With r2SCAN with its own U and V, we obtain for Ni2Mo3O8 in P63mc (structure optimized with r2SCAN+U) a calculated band gap of 3.23 eV. Experiment gives it a band gap of 1.7 eV (polar hexagonal A2Mo3O8 (kamiokite type), single crystal, optical transmittance).